DFT results

Compound  Symmetry  System  Functional  Remark  Result  experimental value
GaB2N2P  Amm2  -  LDA  doubtful: it includes the strain energy of another functional's geometry  formation enthalpy -0.39 eV/atom  -
GaSe  P-6m2  -  r²SCAN+D3(BJ)  -  theoretical smallest valence-to-conduction band gap at the same k-point 1.452 eV  smallest direct gap 2.03 eV (ε, single crystal, optical absorption)
MgCd2HgSe4  Pmm2  -3% uniaxial strain along [010]  GLLB-SC  -  electron effective mass m* 0.11 m_e  -
MnTe  P63/mmc  -  LDA  -  atomic volume 21.5 Å³ per atom  volume 25.25 Å³/atom (diffraction)
La2CoIn5Ga5  I-4m2  -  LDA  -  density of states within about 0.4 eV of the Fermi energy 0.402 states/eV per atom  -
Na2HgO2  I4/mmm  -  PW91  -  theoretical band gap 1.72 eV  -
Ga3Al2BN6  P3m1  -  GGA-PBE  -  atomic volume 10.5 Å³ per atom  -
Zr4Ti3N7  C2/m  -  GGA-PBEsol  -  a-axis length 13.66 angstrom; b 3.116 angstrom; c-axis length 7.650 angstrom; density 6.673 g/cm³; mean nearest-neighbor separation 2.165 angstrom; conventional unit cell angle β 112.1 degrees  -